Calculated properties

We ran PET-OMat-S (machine-learned potential) on TaW2Mo5 intermetallic (space group P4/mmm) and found that its G_VRH is 115.4 GPa, its Hill-averaged Young's modulus is 300.8 GPa, its maximum zone-centre phonon frequency ω_max of the modelled cell is 260.2 1/cm, its ΔE relative to the I4/mmm configuration is -1.617 meV atom⁻¹, its Voigt-Reuss-Hill Poisson ratio ν_VRH is 0.303 and its speed of sound (longitudinal, polycrystalline) is 5.561 km/s. We ran DFT (r2SCAN) on Tl2PbBr4 (thallium lead bromide) (space group C2/m) (-1.2% uniaxial strain along [100]) and found that its directional harmonic mean hole mass ⟨1/mh*⟩⁻¹ is 0.463 m₀. We ran PET-OMAD-S (machine-learned potential) on BaAg2GeS4 (space group I222) and found that its volume per atom is 22.9 Å³ per atom. Measurements on BaAg2GeS4 (I-42m) find a volume of 23.36 Å³/atom (diffraction). We ran hybrid DFT (HSE06) on AgSnAs (silver tin arsenide) (space group C2) and found that its calculated band gap is 0.00 eV. We ran hybrid DFT (HSE06) on HfZr3O8 (hafnium zirconium oxide) (space group P422) and found that its a is 5.097 angstrom, its unit-cell parameter c is 5.067 angstrom, its mass density is 7.319 g/cc and its mean nearest-neighbour (NN) spacing is 2.077 angstrom. We ran DFT (LDA) on ScInO3 (scandium indium oxide) (space group Pmn21) and found that its calculated band gap is 2.27 eV. We ran PET-OMat-S (machine-learned potential) on NpIr2Si2 (neptunium iridium silicide) (space group P4/nmm) (remark: not the ground state; without LO-TO splitting) and found that its ω_max(Γ) is 439 1/cm. We ran r2SCANh on beta-O (space group R-3m) and found that its maximum site-projected spin moment is 0.840 μB.